Simulation summary

| Compound | Space group | System | Functional | Remark | Result | experiment |
|---|---|---|---|---|---|---|
| 21R-SiC | R3m | - | PET-MAD-S 1.6 (machine-learned potential) | - | atomic volume 10 Å^3/atom | SiC (P3m1): volume 10.34 Å³/atom (diffraction) |
| ZrNbN$_2$ | P4/mmm | - | PBE | - | DOS near E$_F$ (about ±0.2 eV) 0.464 states/eV per atom; average v$_F$ 7.906 10⁵ m/s; arithmetic mean of the Voigt and Reuss shear moduli 141.7 GPa; VRH-averaged elastic modulus E 363.0 GPa; elastic constant C$_{11}$ 442.5 GPa; elastic constant C$_{12}$ 258.4 GPa | - |
| Mn2PtNi5 | P4/mmm | -3% uniaxial strain along [100], other dimensions held | PBEsol | - | DOS near E$_F$ (about ±0.2 eV) 1.107 states/eV per atom; spin polarization near the Fermi level 15.72 %; largest on-site spin moment 3.156 μB; strain energy E$_s$ 10.34 meV atom⁻¹; uniaxial stress (tension positive) -9.590 GPa | - |
| W$_4$S$_3$Se$_2$Te$_3$ | Pm | -1.5% biaxial strain in the (001) plane | r²SCAN+rVV10 | - | length of lattice vector a 5.886 Å; cell parameter along the b axis 3.258 Å; c-axis lattice parameter 14.18 Å; calculated density 8.387 g cm⁻³; average nearest-neighbor distance ⟨d$_{NN}$⟩ 2.531 Å; shortest Se–neighbor distance in the first coordination shell 2.502 Å | - |
| ordered Sn$_{0.5}$Ge$_{0.5}$Se | R$\bar{3}$m | - | MACE-MPA-0 (machine-learned potential) | - | ΔH$_f$ -0.3 eV/atom | - |
| HfSiO$_4$ | R$\bar{3}$m | - | r2SCAN | doubtful | directionally averaged hole effective mass (harmonic mean) 1.941 m_0 | - |
| TiP | P6$_3$/mmc | - | LDA | - | DOS near E$_F$ (about ±0.2 eV) 0.735 states/eV per atom; average v$_F$ 3.354 10⁵ m/s | - |
| ZrS$_2$ | P$\bar{3}$m1 | - | rev-vdW-DF2 | - | atomic volume 22 Å^3/atom | - |